Calculated properties

cubic TaKO3, -1% (110) biaxial strain by r²SCAN → volume 12.6 Å³/atom; vs experimental value: unstrained TaKO3 (Pm-3m): volume 12.69 Å³/atom (298 K, diffraction)
BaRb2SiSe4 (space group I-42m, #121) by r²SCAN → volume 36.6 Å³/atom
Ir4FeCa2Ge3 (space group P-4m2, #115) by r²SCAN → volume 17.8 Å³/atom
Ni5CoFe6 (space group P2/m, #10) by EAM (force field) → volume 11.3 Å³/atom
CH3F (space group P2_1/c, #14), under 4 GPa by rVV10 (remark: doubtful: the cells may differ in a second way, such as a distortion that only some of them made, so their differences needn't come from the stated change) → volume 7.2 Å³/atom
PuRb2O2Cl4 (space group C2/m, #12), +2.4% (001) biaxial strain by GGA-PBEsol → volume 27.0 Å³/atom; vs experimental value: unstrained PuRb2O2Cl4 (C2/m): volume 26.12 Å³/atom (100 K, diffraction)
Cr5Ta (space group Cmmm, #65) by PET-OMat-S (machine-learned potential) → volume 12.7 Å³/atom
Al5Co4Ru (space group P4/mmm, #123) by BEEF-vdW → volume 12.1 Å³/atom